DFT results

Ca2AgGaTe4 in #121 by Hartree-Fock → theoretical smallest direct gap 7.660 eV
Ga4As2BiP in I-4, +0.8% biaxial strain in the (110) plane by DFT (r2SCAN) → lowest optical phonon at the zone centre (negative if imaginary) 66.62 cm⁻¹
cesium dichlorobromide (CsBrCl2) in #166 by RPA@r2SCAN (remark: doubtful: it includes the strain energy of another functional's geometry) → formation energy -1.30 eV/atom
Sc2MgO4 in R3m by DFT (PBEsol) → lowest optical phonon at the zone centre (negative if imaginary) 109.6 cm⁻¹, mean electronic relative permittivity 4.139, long-wavelength refractive index (mean over directions) 2.034, birefringence (extraordinary less ordinary index) -0.064
MgAg2SnTe4 in #121 by r2SCAN0 → theoretical smallest direct gap 1.616 eV
Ge4S6SeTe in #160 by PET-OMat-S (machine-learned potential) (remark: without LO-TO splitting) → highest zone-center phonon 317 cm-1
TiGa in #38 by hybrid DFT (HSE06) → theoretical band gap 0.00 eV
Mg3AlGaSe6 in #160, +1.5% uniaxial strain along [1-100] by r2SCAN+D3(BJ) → mean transverse strain -0.488 %
Pd5In in #65 by DFT (PBEsol) → density of states within about 0.2 eV of the Fermi level 0.907 states/eV per atom, shear modulus (Hill average) 54.60 GPa, Young's modulus (Hill average) 149.0 GPa, Poisson's ratio (Hill average) 0.365, longitudinal speed of sound in a polycrystal 4.672 km/s, transverse speed of sound in a polycrystal 2.155 km/s
delafossite AgAlO2 in R-3m, +1.5% biaxial strain in the (10-10) plane by DFT (r2SCAN) → strain normal to the (10-10) plane -0.713 %
Cs2CaCd2Se4 in #12, -1% biaxial strain in the (010) plane by PET-OMAD-S (machine-learned potential) → energy relative to the unstrained cell 0.887 meV/atom, mean in-plane stress, positive in tension -0.467 GPa
Y4PdZn2Al in #166 by DFT (r2SCAN) → formation energy -0.55 eV/atom
LaZrPd2Sb2 in #164 by DFT (PBEsol) → lowest optical phonon at the zone centre (negative if imaginary) 52.44 cm⁻¹
NbCoSi in F-43m by AM05 → theoretical smallest direct gap 1.123 eV
MgAgCl3 in #148 by DFT (PBEsol) (remark: doubtful) → hole mass (harmonic mean over directions) 1.894 m_e
ScGa2AlN4 in #156, -1.5% biaxial strain in the (0001) plane by PET-OMat-S (machine-learned potential) → energy relative to the unstrained cell 6.125 meV/atom, mean in-plane stress, positive in tension -5.536 GPa
Mg5CdS2Se4 in #1 by DFT (PBEsol) → hole mass (harmonic mean over directions) 0.504 m_e, shear modulus (Hill average) 15.93 GPa, Young's modulus (Hill average) 43.30 GPa, Poisson's ratio (Hill average) 0.359, longitudinal speed of sound in a polycrystal 4.639 km/s
quaternary Heusler MnFeCoSi by BEEF-vdW (remark: without LO-TO splitting) → highest zone-center phonon 324 cm-1
Ta5W in #123 by DFT (r2SCAN) → volume 17.6 Å³/atom
PtNiAgAl3 in #99 by DFT (PBEsol) → bulk modulus 151 GPa
Co2IrSi3 in #123, on the lattice of Ru2IrSi3 by LDA (VWN) → theoretical band gap 0.00 eV
Mg3AsCl3 in #221 by DFT (LDA) → theoretical smallest direct gap 2.107 eV
Sr3ZnGa3Si2 in P-62m by MACE-MPA-0 (machine-learned potential) → bulk modulus 41 GPa
Sr2MnSnO6 in I4/m, -1.2% biaxial strain in the (001) plane by DFT (r2SCAN) → largest spin moment on one atom 2.607 μB, energy relative to the unstrained cell 3.551 meV/atom, mean in-plane stress, positive in tension -3.991 GPa
BaSrCa2O2Te2 in #156, +1.2% biaxial strain in the (0001) plane by r2SCAN+D4 → lowest optical phonon at the zone centre (negative if imaginary) 48.83 cm⁻¹, mean electronic relative permittivity 4.246, long-wavelength refractive index (mean over directions) 2.061, birefringence (extraordinary less ordinary index) -0.022
orthorhombic lanthanum gallate, +1.5% shear strain between [001] and [010] by DD-RSH-CAM → theoretical band gap 6.75 eV [lab value: unstrained LaGaO3 (Pnma): band gap 4.4 eV]
TaWS4 in #1 by optB88-vdW → density of states within about 0.4 eV of the Fermi level 0.446 states/eV per atom
Fe7Al2 in P-3m1, at 9 GPa by SCAN+rVV10 → volume 11.3 Å³/atom
K2GeSeTe in P21/m by DFT (LDA) → formation energy -0.77 eV/atom
Nb2MoO8 in #1 by optB86b-vdW → electron effective mass 1.03 m_e
Mg3ZnO4 in #65, at 4 GPa by DFT (r2SCAN) → mean lattice thermal conductivity at 300 K 24.79 W/(m K), mean lattice thermal conductivity at 300 K with a single isotope of each element 26.07 W/(m K)
TiNiSn in P63/mmc by PET-OMat-S (machine-learned potential) → volume 16.0 Å³/atom [lab value: TiNiSn (F-43m): volume 17.44 Å³/atom (diffraction)]